Computed values

r2SCAN gives alpha-PbBiVO5 (external pressure of 5 GPa) (remark: without LO-TO splitting) a top zone-centre optical mode of 869 cm⁻¹.

SevenNet-0 (machine-learned potential) predicts that rhombohedral Au1 Ir3 in R-3m, no. 166 (under biaxial strain of -1% in the (0001) plane) (remark: without LO-TO splitting) has a top zone-centre optical mode of 131 cm⁻¹.

PBEsol predicts that Sc2Se3 in R-3 (remark: without LO-TO splitting) has a top zone-centre optical mode of 312 cm⁻¹.

r2SCAN gives Al4AsSb3 in Amm2 (at 1 GPa) (remark: without LO-TO splitting) a top zone-centre optical mode of 361 cm⁻¹.

SOGGA gives rock-salt ScN in Fm-3m (+4.5% uniaxial strain along [111], other dimensions held) (remark: without LO-TO splitting) a top zone-centre optical mode of 277 cm⁻¹. Measurements on ScN (Fm-3m) find a highest zone-centre phonon of 340.7 cm⁻¹ (film, spectroscopic ellipsometry).

HSE06 predicts that trigonal Al1 Cu2 Si2 in P-3m1, no. 164 (remark: without LO-TO splitting) has a top zone-centre optical mode of 297 cm⁻¹.

r2SCAN gives trigonal In1 N3 Sc2 in P-3m1, no. 164 (under uniaxial strain of +0.5% in the [0001] direction) (remark: without LO-TO splitting) a top zone-centre optical mode of 630 cm⁻¹.

r2SCAN gives rhombohedral As2 Ga4 In1 Sb3 in R3m, no. 160 (under uniaxial strain of +0.75% in the [0001] direction) (remark: without LO-TO splitting) a top zone-centre optical mode of 252 cm⁻¹.